{"formula": "GeSb2Te4 (GST124)", "sg": "R3m, No. 160", "xc": "hybrid DFT (HSE06)", "remark": "without spin-orbit coupling", "calculated band gap [eV]": 0.4}
{"formula": "Ca3 Mg1 Te4", "sg": "Cmmm, No. 65", "xc": "DD-r2SCANH with spin-orbit coupling", "calculated band gap [eV]": 2.5}
{"formula": "BiTeBr (bismuth tellurobromide)", "sg": "Pmmn, No. 59", "xc": "hybrid DFT (HSE06)", "calculated band gap [eV]": 0.8, "experiment": "BiTeBr (CdI2 type): band gap = 0.6 eV (approximate)"}
{"formula": "monoclinic aluminum niobate", "xc": "DFT (r2SCAN)", "calculated band gap [eV]": 4.0}
{"formula": "Ta4FeGa", "sg": "P4/mmm", "xc": "DFT (r2SCAN)", "calculated band gap [eV]": 0.0}
{"formula": "Ba1 Ca1 Ga4 O8", "sg": "Imm2, No. 44", "xc": "DFT (r2SCAN)", "calculated band gap [eV]": 3.8}
{"formula": "hexagonal perovskite Ba5Ta4O15", "xc": "DD-RSH-CAM with spin-orbit coupling", "calculated band gap [eV]": 5.5, "experiment": "band gap = 3.9 eV (layered perovskite type, powder)"}
{"formula": "ordered Hg0.2Zn0.8Se", "sg": "R3m, No. 160", "xc": "r2SCAN+rVV10", "calculated band gap [eV]": 0.7}
{"formula": "Cr1 Te4 Ti1 V1", "sg": "Cm, No. 8", "xc": "hybrid DFT (HSE06)", "calculated band gap [eV]": 0.1}
{"formula": "half-Heusler ScNiSb", "xc": "hybrid DFT (HSE06)", "calculated band gap [eV]": 0.4, "experiment": "band gap = 0.38 eV (Arrhenius fit of resistivity)"}
{"formula": "LaIrIn4", "sg": "Cmcm", "xc": "r2SCAN+rVV10", "calculated band gap [eV]": 0.0}
{"formula": "ordered Mg0.8Cd0.2Te", "sg": "I-4, No. 82", "xc": "hybrid DFT (HSE06)", "calculated band gap [eV]": 3.0}
{"formula": "Ga1 P1 S1 Zn1", "sg": "R3m, No. 160", "xc": "HSE06+D3", "calculated band gap [eV]": 2.8}
{"formula": "Al1 B2 O6 Sb1", "sg": "R-3, No. 148", "xc": "DFT (r2SCAN)", "calculated band gap [eV]": 4.1}
{"formula": "ThRhSn", "sg": "P-62m", "xc": "DFT (r2SCAN)", "calculated band gap [eV]": 0.0}
{"formula": "La3 O1 Ti1", "sg": "Pm-3m, No. 221", "xc": "DFT-PBEsol", "calculated band gap [eV]": 0.0}